{"compound": "In1 N3 Sc2", "space_group": "#164", "method": "optB86b-vdW", "remark": "without LO-TO splitting", "highest phonon wavenumber at q = 0 (without LO–TO splitting) [1/cm]": 614}
{"compound": "ordered Sn₀.₂₅Si₀.₇₅", "space_group": "#160", "system": "-1.5% uniaxial strain along [0001]", "method": "GFN1-xTB (tight binding)", "remark": "without LO-TO splitting", "highest phonon wavenumber at q = 0 (without LO–TO splitting) [1/cm]": 471}
{"compound": "Ni2Si5", "space_group": "P4/mmm", "method": "MACE-MPA-0 (machine-learned potential)", "remark": "without LO-TO splitting", "highest phonon wavenumber at q = 0 (without LO–TO splitting) [1/cm]": 436}
{"compound": "B1 Ga7 N8", "space_group": "#6", "method": "DFT (r2SCAN)", "remark": "without LO-TO splitting", "highest phonon wavenumber at q = 0 (without LO–TO splitting) [1/cm]": 785}
{"compound": "Mn1 Pd1 Se2 Te2", "space_group": "#10", "method": "PET-OMat-S (machine-learned potential)", "remark": "without LO-TO splitting", "highest phonon wavenumber at q = 0 (without LO–TO splitting) [1/cm]": 240}
{"compound": "hexagonal-diamond germanium", "system": "+1.5% shear strain between [1-100] and [0001]", "measured": "unstrained Ge (4-layer polytype, P63/mmc): highest zone-centre phonon = 299 cm⁻¹ (powder, Raman)", "method": "GFN1-xTB (tight binding)", "remark": "without LO-TO splitting", "highest phonon wavenumber at q = 0 (without LO–TO splitting) [1/cm]": 232}
{"compound": "As1 Cl2 K1 Sr2", "space_group": "#187", "method": "PBE+D3(BJ)", "remark": "without LO-TO splitting", "highest phonon wavenumber at q = 0 (without LO–TO splitting) [1/cm]": 204}
{"compound": "Al1 B12 C2", "space_group": "#166", "method": "PET-OMAD-S (machine-learned potential)", "remark": "without LO-TO splitting", "highest phonon wavenumber at q = 0 (without LO–TO splitting) [1/cm]": 1076}
{"compound": "wurtzite carborundum", "system": "-1% uniaxial strain along [0001]", "measured": "unstrained SiC (3C (zinc blende), F-43m): highest zone-centre phonon = 797.5 cm⁻¹ (292 K, FTIR reflectance)", "method": "DFT-PBEsol", "remark": "without LO-TO splitting", "highest phonon wavenumber at q = 0 (without LO–TO splitting) [1/cm]": 841}
{"compound": "Zr6AlSiC4", "space_group": "P-6m2", "method": "PET-OMat-S (machine-learned potential)", "remark": "without LO-TO splitting", "highest phonon wavenumber at q = 0 (without LO–TO splitting) [1/cm]": 586}
{"compound": "F1 Na2", "space_group": "#164", "method": "PBE+SOC", "remark": "without LO-TO splitting", "highest phonon wavenumber at q = 0 (without LO–TO splitting) [1/cm]": 235}
{"compound": "Co1 Cu1 Ge2", "space_group": "#58", "method": "PET-OMat-S (machine-learned potential)", "remark": "without LO-TO splitting", "highest phonon wavenumber at q = 0 (without LO–TO splitting) [1/cm]": 306}
{"compound": "Al1 Cu1 S4 Zn2", "space_group": "#121", "method": "PET-MAD-S 1.6 (machine-learned potential)", "remark": "without LO-TO splitting", "highest phonon wavenumber at q = 0 (without LO–TO splitting) [1/cm]": 422}
{"compound": "Al1 As6 Ga2 In3", "space_group": "#156", "method": "GFN1-xTB (tight binding)", "remark": "without LO-TO splitting", "highest phonon wavenumber at q = 0 (without LO–TO splitting) [1/cm]": 328}
{"compound": "Bi2 Se1 Te2", "space_group": "#166", "system": "-1.5% biaxial strain in the (0001) plane", "measured": "unstrained Bi2 Se1 Te2 (R-3m): highest zone-centre phonon = 154.7 cm⁻¹ (4 K, Raman scattering)", "method": "DFT (LDA)", "remark": "without LO-TO splitting", "highest phonon wavenumber at q = 0 (without LO–TO splitting) [1/cm]": 157}
{"compound": "ordered Sr₀.₅Ca₀.₅HfO₃", "space_group": "#123", "method": "MACE-MPA-0 (machine-learned potential)", "remark": "without LO-TO splitting", "highest phonon wavenumber at q = 0 (without LO–TO splitting) [1/cm]": 825}
{"compound": "As1 Br1 Hg2", "space_group": "#160", "method": "DFT (LDA)", "remark": "without LO-TO splitting", "highest phonon wavenumber at q = 0 (without LO–TO splitting) [1/cm]": 199}
{"compound": "Cu₂O (red copper oxide)", "space_group": "#224", "system": "-1.5% uniaxial strain along [111]", "measured": "unstrained Cu2O (Pn-3m): highest zone-centre phonon = 79 meV (Γ4- (Γ15-) mode)", "method": "rigid-ion Morse (force field)", "remark": "without LO-TO splitting", "highest phonon wavenumber at q = 0 (without LO–TO splitting) [1/cm]": 713}
{"compound": "PbTiO3", "space_group": "R3m", "system": "on the lattice of BaTiO3", "measured": "unstrained PbTiO3 (tetragonal perovskite, P4mm): highest zone-centre phonon = 626.8 cm⁻¹ (ceramic, 300 K, unpolarised Raman)", "method": "DFT-PBE", "remark": "without LO-TO splitting", "highest phonon wavenumber at q = 0 (without LO–TO splitting) [1/cm]": 563}
{"compound": "Mg2 O6 Si1 Zr1", "space_group": "#25", "method": "MACE-MPA-0+D3(BJ) (machine-learned potential)", "remark": "without LO-TO splitting", "highest phonon wavenumber at q = 0 (without LO–TO splitting) [1/cm]": 883}
{"compound": "cubic perovskite barium metatitanate", "measured": "BaTiO3 (P4mm): highest zone-centre phonon = 515 cm⁻¹ (single crystal, Raman)", "method": "DFT-PBEsol", "remark": "without LO-TO splitting", "highest phonon wavenumber at q = 0 (without LO–TO splitting) [1/cm]": 464}
{"compound": "In1 K1 Se2", "space_group": "#115", "method": "optB88-vdW", "remark": "without LO-TO splitting", "highest phonon wavenumber at q = 0 (without LO–TO splitting) [1/cm]": 214}
{"compound": "ordered HgS₀.₂₅Se₀.₅Te₀.₂₅", "space_group": "#156", "method": "DFT-PBE", "remark": "without LO-TO splitting", "highest phonon wavenumber at q = 0 (without LO–TO splitting) [1/cm]": 226}
{"compound": "ordered Si₀.₅Ge₀.₅", "space_group": "#156", "system": "at 1 GPa", "measured": "Si0.5Ge0.5 (diamond-type random alloy, Fd-3m): highest zone-centre phonon = 490 cm⁻¹ (film, 300 K, Raman scattering)", "method": "PET-MAD-S 1.6 (machine-learned potential)", "remark": "without LO-TO splitting", "highest phonon wavenumber at q = 0 (without LO–TO splitting) [1/cm]": 492}
{"compound": "cristobalite-like boron orthophosphate", "method": "DFT (r2SCAN)", "remark": "without LO-TO splitting", "highest phonon wavenumber at q = 0 (without LO–TO splitting) [1/cm]": 1128}
{"compound": "ZrN (zirconium(III) nitride)", "space_group": "#225", "system": "on the lattice of TiN", "method": "SevenNet-l3i5 (machine-learned potential)", "remark": "without LO-TO splitting", "highest phonon wavenumber at q = 0 (without LO–TO splitting) [1/cm]": 696}
{"compound": "B1 In2 N4 Sc1", "space_group": "#156", "method": "DFT (r2SCAN)", "remark": "without LO-TO splitting", "highest phonon wavenumber at q = 0 (without LO–TO splitting) [1/cm]": 1151}
{"compound": "rocksalt titanium(IV) carbide", "system": "+2% uniaxial strain along [001]", "method": "MEAM (force field)", "remark": "without LO-TO splitting", "highest phonon wavenumber at q = 0 (without LO–TO splitting) [1/cm]": 713}
{"compound": "Fe1 Ni1 Pd1 Pt1", "space_group": "#47", "method": "PET-OMat-S (machine-learned potential)", "remark": "without LO-TO splitting", "highest phonon wavenumber at q = 0 (without LO–TO splitting) [1/cm]": 224}
{"compound": "Ca6 Ge1 Sr1", "space_group": "#123", "method": "SevenNet-0 (machine-learned potential)", "remark": "without LO-TO splitting", "highest phonon wavenumber at q = 0 (without LO–TO splitting) [1/cm]": 169}
{"compound": "Zn2SSe", "space_group": "P3m1", "system": "+3% biaxial strain in the (0001) plane, other dimensions held", "method": "DFT-PBE", "remark": "without LO-TO splitting", "highest phonon wavenumber at q = 0 (without LO–TO splitting) [1/cm]": 269}
{"compound": "Pd1 Pt1 W6", "space_group": "#123", "method": "PET-OMat-S (machine-learned potential)", "remark": "without LO-TO splitting", "highest phonon wavenumber at q = 0 (without LO–TO splitting) [1/cm]": 192}